Simulation summary

* orthorhombic aluminum antimonide in Cmcm: r²SCAN+D3(BJ)+SOC density of states within about 0.2 eV of the Fermi level 0.379 states/eV per atom
* orthorhombic MoCr₃ in Cmmm, +1% uniaxial strain along [010]: PBEsol volume 12.3 Å³/atom
* tetragonal LiMgO₂ in P4/mmm, at 10 GPa: PET-OMAD-S (machine-learned potential) volume 9.2 Å³/atom
* rocksalt barium sulphide, +2% uniaxial strain along [110]: PW91 volume 33.8 Å³/atom [measured: unstrained BaS (Fm-3m): volume 32.58 Å³/atom (diffraction)]
* cubic CoCuAl in F4̄3m: SevenNet-0 (machine-learned potential) volume 14.7 Å³/atom
* Ga6SeS5 in Cm: PBE+D3(BJ) hole mass (harmonic mean over directions) 0.349 m_e
* GdScTe2 in R-3m: PBE magnetic moment 1.68 μB/atom
* monoclinic InGaPAs in Cm, +1.5% uniaxial strain along [010]: PBEsol lattice constant a 13.49 Å, lattice constant b 4.125 Å, lattice constant c 11.47 Å, density 5.008 g/cm³, mean distance to the nearest neighbour 2.439 Å, shortest distance from P to its first shell of neighbours 2.358 Å